With LMBJ, we obtain for MgGeO₃ [P2₁/m] (uniaxial strain ε = -1.5% along [010]) a computed band gap Eg of 5.98 eV. Experiment gives unstrained MgGeO3 (Pbca) an optical gap of 5.68 eV (polycrystal, 295 K, diffuse reflectance).